DFT results

Within MS2, Co2GeMn in Fm-3m (under 7.5 GPa) is found to have a net magnetic moment of 1.25 μB per atom. Measurements on Co2GeMn (Fm-3m) at ambient pressure find a saturation moment per atom of 1.272 μB (polycrystal, saturation magnetisation from M-H loops at 5 K).
infinite-layer LaNiO2 (-1% equibiaxial strain in (100)) was studied in PBEsol, where its net magnetic moment equals 0.00 μB per atom.
Within PBEsol+SOC, BrClH4O2V in Cm (remark: not the ground state) is found to have a net magnetic moment of 0.33 μB per atom.
Within LDA (VWN), Co2AlGe in P4/mmm (on the lattice of Co2AlSi) is found to have a net magnetic moment of 0.20 μB per atom.